{"compound": "PdCo2", "space_group": "P63/mmc", "method": "DFT (PBE)", "density [g/cm³]": 9.677, "mean distance to the nearest neighbour [Å]": 2.457, "lattice constant a [Å]": 4.185, "lattice constant c [Å]": 5.074, "mean distance from the Co site to its first shell of neighbours [Å]": 2.661}
{"compound": "SnGa4Se7", "space_group": "Pc", "system": "+0.5% [001] uniaxial strain", "method": "DFT (r2SCAN)", "mean electron effective mass [m_e]": 0.28}
{"compound": "LiHTa2O6", "space_group": "R3", "system": "under 20 GPa pressure", "method": "PBE0@PBE", "calculated smallest direct gap [eV]": 6.266}
{"compound": "LiLa2TaO6", "space_group": "P21/c", "system": "+1% biaxial strain in the (001) plane", "method": "DFT (PBEsol)", "lattice constant a [Å]": 5.640, "lattice constant b [Å]": 5.817, "lattice constant c [Å]": 9.619, "density [g/cm³]": 7.261, "mean distance to the nearest neighbour [Å]": 2.080, "shortest distance from O to its first shell of neighbours [Å]": 1.987, "experimental value": "LiLa2TaO6 (P21/c): a = 5.621, b = 5.776 Å (powder X-ray diffraction, on the paper's own axes)"}
{"compound": "cubic GeTe", "space_group": "Fm-3m", "method": "PBE0", "calculated band gap [eV]": 1.0, "experimental value": "GeTe (amorphous): optical gap 0.5 eV (300 K, photon energy where absorption coefficient is 100 cm-1, optical absorption)"}
{"compound": "CsCoMo2O8", "space_group": "P-1", "method": "DFT (r2SCAN)", "net magnetic moment [μB/atom]": 0.0}
{"compound": "SiGe", "space_group": "P3m1", "method": "rVV10", "calculated smallest direct gap [eV]": 0.522}
{"compound": "GeSi2", "space_group": "Imma", "system": "at 4.5 GPa", "method": "DFT (LDA)", "lowest optical phonon at the zone centre (negative if imaginary) [cm⁻¹]": 99.86}
{"compound": "NaFeAsO4", "space_group": "R-3", "method": "PBE+U", "largest spin moment on one atom [μB]": 3.790}
{"compound": "Al2PAs", "space_group": "F-43m", "method": "DFT (PBEsol)", "calculated band gap [eV]": 1.3}
{"compound": "Cd4S2SeTe", "space_group": "P3m1", "method": "MACE-MPA-0 (machine-learned potential)", "shear modulus (Hill average) [GPa]": 13.42, "Young's modulus (Hill average) [GPa]": 36.28, "elastic constant C11 [GPa]": 57.81, "elastic constant C12 [GPa]": 33.13, "elastic constant C13 [GPa]": 28.67, "elastic constant C33 [GPa]": 71.62}
{"compound": "Ba2ZrSnO6", "space_group": "P4/mmm", "system": "+3% uniaxial strain along [001], other dimensions held", "method": "DFT (PBEsol)", "static dielectric constant": 44}
{"compound": "Tl2SbBi", "space_group": "P4/mmm", "method": "vdW-DF2", "density of states within about 0.2 eV of the Fermi level [states/eV per atom]": 0.453}
{"compound": "Na2Ti2Sb2O", "space_group": "I4/mmm", "system": "+2.4% equibiaxial strain in (001)", "method": "DFT (PBEsol)", "calculated band gap [eV]": 0.0}
{"compound": "ScRh", "space_group": "Pm-3m", "system": "lattice fixed to that of YRh", "method": "DFT (LDA)", "remark": "doubtful", "mean Fermi velocity [10⁵ m/s]": 4.564}
{"compound": "WMoS2Se2", "space_group": "P-6m2", "method": "optB88-vdW", "formation energy [eV/atom]": -0.8}
{"compound": "ScAlN2", "space_group": "P-6m2", "method": "PBEsol+SOC", "calculated band gap [eV]": 1.6}
{"compound": "LaGa2", "space_group": "P6/mmm", "system": "+1.5% biaxial strain in the (0001) plane, other dimensions held", "method": "PET-OMat-S (machine-learned potential)", "lowest optical phonon at the zone centre (negative if imaginary) [cm⁻¹]": 44.96}
{"compound": "D022 TiAl3", "space_group": "I4/mmm", "method": "DFT (PBE)", "formation energy [eV/atom]": -0.4, "experimental value": "formation enthalpy -147.7 kJ/mol (298 K, direct reaction calorimetry)"}
{"compound": "ScGaGeSiO7", "space_group": "P1", "system": "-3% equibiaxial strain in (001)", "method": "MACE-MPA-0 (machine-learned potential)", "volume [Å³/atom]": 11}
{"compound": "Cs2SnI6", "space_group": "Fm-3m", "method": "DFT (PBE)", "shear modulus (Hill average) [GPa]": 3.43, "Young's modulus (Hill average) [GPa]": 8.84, "elastic constant C11 [GPa]": 10.00, "elastic constant C12 [GPa]": 5.43, "elastic constant C44 [GPa]": 4.50}
{"compound": "V9GaGe2", "space_group": "Pmmm", "method": "DFT (PBE)", "volume [Å³/atom]": 14}
{"compound": "ZnHgBr4", "system": "2D sheet, biaxially strained in plane by +1.2%", "method": "DFT (PBEsol)", "hole mass (harmonic mean over directions) [m_e]": 0.793, "energy relative to the unstrained cell [meV/atom]": 1.380, "mean in-plane stress, positive in tension [N/m]": 0.514}
{"compound": "AlTaO4", "space_group": "P-4m2", "system": "under 3 GPa pressure", "method": "HSE06@PBE", "calculated band gap [eV]": 5.1}